DFT results

With optB88-vdW, we obtain for Hf5C2N3 (R-3m) (-2.4% equibiaxial strain in (0001)) a near-Fermi-level density of states (DOS, window half-width ≈ 0.2 eV) of 0.235 states/eV per atom.
Calculations on MgHfNb2 (Pmm2) (P = 8 GPa) with DFT (PBEsol) yield a near-Fermi-level density of states (DOS, window half-width ≈ 0.2 eV) of 1.023 states/eV per atom.
With DFT (PBEsol), we obtain for CuGaS2 (P3m1) ((0001)-plane biaxial strain: +2%, cell clamped out of plane) a near-Fermi-level density of states (DOS, window half-width ≈ 0.2 eV) of 0.145 states/eV per atom, a strain energy of 7.894 meV atom⁻¹ and a mean in-plane stress σ∥ (positive = tensile) of 3.338 GPa.
Calculations on a sheet of Hf3VSe8 (biaxial strain ε∥ = -1.6%) with revPBE (remark: doubtful: the average over energy may be far from the value at the Fermi level itself, and can even change the other way) yield a near-Fermi-level density of states (DOS, window half-width ≈ 0.2 eV) of 0.431 states/eV per atom.
With DFT (PBEsol), we obtain for Ag3BO3 (R32) (+2.4% uniaxial strain along [0001]) (remark: doubtful: the average over energy may be far from the value at the Fermi level itself, and can even change the other way) a near-Fermi-level density of states (DOS, window half-width ≈ 0.2 eV) of 0.254 states/eV per atom.
Calculations on RuCo (Pm-3m) with r2SCAN meta-GGA yield a near-Fermi-level density of states (DOS, window half-width ≈ 0.2 eV) of 0.700 states/eV per atom, an average vF of 4.770 10⁵ m/s, a spin polarisation of the electronic states near the Fermi level of -38.95 % and a largest atomic spin magnetic moment of 2.308 μB.
With DFT (PBEsol), we obtain for delta-AuSn (P63/mmc) (-2% uniaxial strain along [1-100]) a near-Fermi-level density of states (DOS, window half-width ≈ 0.2 eV) of 0.325 states/eV per atom, an average vF of 11.29 10⁵ m/s, a strain energy of 1.179 meV atom⁻¹ and a longitudinal stress in uniaxial tension (+) or compression (−) of -0.828 GPa.
With WC, we obtain for Zr2NbN3 (Immm) a near-Fermi-level density of states (DOS, window half-width ≈ 0.2 eV) of 0.367 states/eV per atom.
With DFT (PBE), we obtain for Ta2TiVC4 (P2/m) (+3% equibiaxial strain in (001)) a near-Fermi-level density of states (DOS, window half-width ≈ 0.2 eV) of 0.434 states/eV per atom, a strain energy of 34.05 meV atom⁻¹ and a mean in-plane stress σ∥ (positive = tensile) of 16.65 GPa.
With DFT (PBE), we obtain for α-WB (I41/amd) a near-Fermi-level density of states (DOS, window half-width ≈ 0.2 eV) of 0.298 states/eV per atom.
With DFT (PBEsol), we obtain for CuAu-I-type PdMn (remark: not the ground state) a near-Fermi-level density of states (DOS, window half-width ≈ 0.2 eV) of 0.359 states/eV per atom, an average vF of 6.422 10⁵ m/s, a spin polarisation of the electronic states near the Fermi level of -30.35 % and a largest atomic spin magnetic moment of 4.238 μB. Experimentally, PdMn (CuAuI type, P4/mmm) has an ordered moment of 4.4 μB (for Mn, 298 K, neutron diffraction).
Calculations on Pt4GeSi3 (Pm) (+1% equibiaxial strain in (001)) with DFT (PBE) yield a near-Fermi-level density of states (DOS, window half-width ≈ 0.2 eV) of 0.251 states/eV per atom, a strain energy of 2.281 meV atom⁻¹ and a mean in-plane stress σ∥ (positive = tensile) of 2.309 GPa.
Calculations on InGa (C2/m) with WC yield a near-Fermi-level density of states (DOS, window half-width ≈ 0.2 eV) of 0.407 states/eV per atom and an average vF of 13.89 10⁵ m/s.
Calculations on PtFe3 (P2/m) with DFT (PBE) yield a near-Fermi-level density of states (DOS, window half-width ≈ 0.2 eV) of 0.743 states/eV per atom, an average vF of 3.555 10⁵ m/s, a spin polarisation of the electronic states near the Fermi level of -55.95 % and a largest atomic spin magnetic moment of 2.762 μB. Experiment gives PtFe3 (Pm-3m) an ordered moment of 2.7 μB (for Fe).
With r2SCAN meta-GGA, we obtain for AuCuSn2 (Pmma) (ε_[010] = +3%, uniaxial) a near-Fermi-level density of states (DOS, window half-width ≈ 0.2 eV) of 0.351 states/eV per atom.
With r²SCAN+rVV10, we obtain for Ge2ZrNbO6 (Pmm2) a near-Fermi-level density of states (DOS, window half-width ≈ 0.2 eV) of 0.220 states/eV per atom.
With LDA (VWN)+SOC, we obtain for a sheet of NbSSe (biaxial strain ε∥ = +1%) a near-Fermi-level density of states (DOS, window half-width ≈ 0.2 eV) of 0.912 states/eV per atom.
Calculations on ZrTiS3Se (P3m1) (uniaxial strain ∥ [11-20]: +2%, transverse dimensions constant) with rev-vdW-DF2 yield a near-Fermi-level density of states (DOS, window half-width ≈ 0.2 eV) of 0.198 states/eV per atom, a strain energy of 2.907 meV atom⁻¹ and a longitudinal stress in uniaxial tension (+) or compression (−) of 2.347 GPa.
Calculations on AuAgAl (R3m) ([0001]–[11-20] shear strain: +2.4%) with DFT (PBEsol) yield a near-Fermi-level density of states (DOS, window half-width ≈ 0.2 eV) of 0.251 states/eV per atom, an average vF of 10.49 10⁵ m/s, a strain energy of 1.070 meV atom⁻¹ and a shearing stress (τ) of 0.931 GPa.
Calculations on HfNbSe4 (P2/m) (P = 3 GPa) with AM05 yield a near-Fermi-level density of states (DOS, window half-width ≈ 0.2 eV) of 0.420 states/eV per atom.
With DFT (PBEsol), we obtain for Co3Cu (Cmmm) a near-Fermi-level density of states (DOS, window half-width ≈ 0.2 eV) of 1.123 states/eV per atom, a spin polarisation of the electronic states near the Fermi level of -71.34 % and a largest atomic spin magnetic moment of 1.610 μB.
Calculations on PtNi3 (P2/m) (P = 4 GPa) with DFT (PBEsol) yield a near-Fermi-level density of states (DOS, window half-width ≈ 0.2 eV) of 1.445 states/eV per atom, an average vF of 2.697 10⁵ m/s, a spin polarisation of the electronic states near the Fermi level of -53.10 % and a largest atomic spin magnetic moment of 0.702 μB.
With r²SCAN+SOC, we obtain for Th2Sn (I4/mcm) a near-Fermi-level density of states (DOS, window half-width ≈ 0.2 eV) of 0.699 states/eV per atom.
With PBE+D3(BJ), we obtain for TiSnTe4 (P3m1) a near-Fermi-level density of states (DOS, window half-width ≈ 0.2 eV) of 0.572 states/eV per atom.
With r2SCAN meta-GGA, we obtain for TaSiC2 (P63mc) a near-Fermi-level density of states (DOS, window half-width ≈ 0.2 eV) of 0.315 states/eV per atom.
Calculations on WReSe4 (P-6m2) with DFT (PBE) yield a near-Fermi-level density of states (DOS, window half-width ≈ 0.2 eV) of 0.555 states/eV per atom.
With DFT (PBE), we obtain for CsCl-type CoSi (Pm-3m) (at the lattice parameters of CoAl) a near-Fermi-level density of states (DOS, window half-width ≈ 0.2 eV) of 0.789 states/eV per atom, an average vF of 2.607 10⁵ m/s, a spin polarisation of the electronic states near the Fermi level of -56.37 % and a largest atomic spin magnetic moment of 0.695 μB.
With LDA (VWN), we obtain for ReWS4 (P-6m2) (at the lattice parameters of TaWS4) a near-Fermi-level density of states (DOS, window half-width ≈ 0.2 eV) of 0.571 states/eV per atom, a spin polarisation of the electronic states near the Fermi level of 5.13 % and a largest atomic spin magnetic moment of 0.208 μB.
With DFT (PBE), we obtain for HfCSi (Fdd2) (P = 1.5 GPa) a near-Fermi-level density of states (DOS, window half-width ≈ 0.2 eV) of 0.232 states/eV per atom.
Calculations on Ag2CuSn (Pm) (ε_[010] = +3.6%, uniaxial) with DFT-LDA yield a near-Fermi-level density of states (DOS, window half-width ≈ 0.2 eV) of 0.284 states/eV per atom.
Calculations on Pb2NbZrO6 (Fm-3m) (uniaxial strain ∥ [110]: +1.5%, transverse dimensions constant) with r²SCAN+rVV10 yield a near-Fermi-level density of states (DOS, window half-width ≈ 0.2 eV) of 0.374 states/eV per atom, a strain energy of 1.954 meV atom⁻¹ and a longitudinal stress in uniaxial tension (+) or compression (−) of 2.920 GPa.
With DFT (PBEsol), we obtain for CsCl-type GdCd (Pm-3m) a near-Fermi-level density of states (DOS, window half-width ≈ 0.2 eV) of 1.101 states/eV per atom, an average vF of 2.980 10⁵ m/s, a spin polarisation of the electronic states near the Fermi level of 9.16 % and a largest atomic spin magnetic moment of 6.955 μB.